Simulation summary

Calculations on potassium metatantalate (KTaO3) (space group Pm-3m) ((110)-plane biaxial strain: +1.5%) with DD-r2SCANH yield a theoretical Eg^dir of 4.487 eV. In the lab, unstrained KTaO3 (Pm-3m) shows a smallest direct gap of 4.15 eV (295 K, spectroscopic ellipsometry). Calculations on calcium ferrate(VI) (CaFeO4) (space group I-4) (with the lattice vectors of CaRuO4) with SevenNet-0 (machine-learned potential) yield a lowest optical-branch frequency at the BZ center (negative for an imaginary mode) of 73.09 cm^-1.